Calculated properties

GdFeB$_{4}$ in Pbam, No. 55
functional: r2SCAN
remark: One compound that might be among its lowest competing phases, Gd2Fe7B7 (from the Materials Project, space group Pccn, with 128 atoms in its primitive cell), went uncalculated, so the energy above the hull may be too low
energy above hull: 0.0 meV/atom

YMnSi2 in P21/m
functional: r2SCAN
shear modulus: 68.9 GPa
Young's modulus: 168 GPa
Poisson ratio: 0.22
density: 4.77 g/cm³
hydrostatic bulk modulus: 98.4 GPa
universal anisotropy index: 0.32